AsCuMg [P3m1, no. 156] was studied in MACE-MPA-0 (machine-learned potential), where its V/N equals 18.0 Å^3/atom. Measurements on AsCuMg (P4/nmm) find a volume of 16.31 Å³/atom (diffraction). Within PET-OMat-S (machine-learned potential), GaMgPd2Sr [I-4m2, no. 119] is found to have a V/N of 21.5 Å^3/atom. BeCdSeTe3Zn2 [Cm, no. 8] was studied in SG4, where its V/N equals 26.3 Å^3/atom. Ba2FInO3 [P4/nmm, no. 129] was studied in r²SCAN, where its V/N equals 17.4 Å^3/atom. Within BEEF-vdW, BaSrZnSeO6 [F-43m] is found to have a V/N of 12.8 Å^3/atom. Ag4Cu [Cmcm, no. 63] was studied in MACE-MPA-0 (machine-learned potential), where its V/N equals 16.9 Å^3/atom. Within r²SCAN, GaRhTa4 [I422, no. 97] is found to have a V/N of 16.9 Å^3/atom. Within PET-OMAD-S (machine-learned potential), Ag2BiK4Sb [Amm2, no. 38] is found to have a V/N of 33.8 Å^3/atom.